cubic Sr2NiWO6 (Fm-3m) by SCAN => energy of formation -2.68 eV/atom
VTeSe (P3m1) by LDA (remark: doubtful: it includes the strain energy of another functional's geometry) => energy of formation -0.50 eV/atom
HfSeTe (P3m1) by vdW-DF-cx (remark: doubtful: it includes the strain energy of another functional's geometry) => energy of formation -1.11 eV/atom
SnGeSi2O8 (P1) by SCAN (remark: doubtful: it includes the strain energy of another functional's geometry) => energy of formation -2.33 eV/atom
Fe3Pt4Ni5 (Pmmm) by r2SCAN+rVV10 (remark: doubtful: it includes the strain energy of another functional's geometry) => energy of formation -0.25 eV/atom
NbVO5 (Pnma) by GGA-PBE => energy of formation -2.49 eV/atom
ZnCd3Ge2Si2O12 (P1) by r²SCAN => energy of formation -1.88 eV/atom
Y4PS3 (Pm-3m) by GGA-PBE => energy of formation -1.97 eV/atom
BiTaS2Se2 (Cm), nanosheet, 1L nanosheet by PBE+D3(BJ) => energy of formation -0.42 eV/atom
Cd4S3Se (Amm2) by r²SCAN => energy of formation -0.80 eV/atom
TaNbN (P4/nmm) by r²SCAN => energy of formation -0.82 eV/atom
Sr2Ca2AsPBr2 (I4/mmm) by r²SCAN (remark: doubtful: it includes the strain energy of another functional's geometry) => energy of formation -1.74 eV/atom
TiRuSi (Pnma) by GGA-PBE => energy of formation -0.81 eV/atom
HfTi2NbN4 (C2/m) by PET-OMat-S (machine-learned potential) => energy of formation -1.58 eV/atom
ZrTiO4 (I41/a) by SevenNet-0 (machine-learned potential) => energy of formation -3.22 eV/atom; vs experiment: ZrTiO4 (Pbcn): formation enthalpy = -2024.1 kJ/mol (298 K)
HfTi3S8 (Cmmm) by WC => energy of formation -1.45 eV/atom
CdHgSeTe (R3m) by rev-vdW-DF2 (remark: doubtful: it includes the strain energy of another functional's geometry) => energy of formation -0.25 eV/atom
VMoAs2 (P-3m1) by GGA-PBE => energy of formation -0.34 eV/atom
beta-GeTe by MACE-MPA-0 (machine-learned potential) => energy of formation -0.10 eV/atom; vs experiment: GeTe (R3m): formation enthalpy = -7.8 kcal/mol (298 K)
GeSb2S4 (R3m) by r²SCAN (remark: doubtful: it includes the strain energy of another functional's geometry) => energy of formation -0.19 eV/atom
Mg3ScAg4 (Im-3m) by revTPSS (remark: doubtful: it includes the strain energy of another functional's geometry) => energy of formation -0.17 eV/atom
TaWS2Se2 (Cm) by PBE+D3(BJ) => energy of formation -0.86 eV/atom
AlGa3As4 (Cm) by PBEsol+D3 => energy of formation -0.35 eV/atom
η-AuSn4 (Ccce) by r2SCAN+rVV10 (remark: doubtful: it includes the strain energy of another functional's geometry) => energy of formation -0.02 eV/atom; vs experiment: AuSn4 (Aea2): formation enthalpy = -39.5 kJ/mol (by solution calorimetry)